orthorhombic InGaAsP (space group Pmc2<sub>1</sub>) by PBE+D3 => computed E<sub>gap</sub> 0.33 eV
orthorhombic PdNiGe<sub>2</sub> (space group Pmn2<sub>1</sub>), (100) face, 3.5 Å thick by DFT-LDA => computed E<sub>gap</sub> 0.00 eV
orthorhombic IrPtGe<sub>2</sub> (space group Pmn2<sub>1</sub>), (010) face, 11.0 Å thick by DFT (PBE) => computed E<sub>gap</sub> 0.00 eV
wurtzite aluminium phosphide (space group P6<sub>3</sub>mc) by HSE06@PBE => computed E<sub>gap</sub> 2.68 eV [measured: AlP (F-43m): band gap = 2.45 eV (300 K, indirect absorption edge)]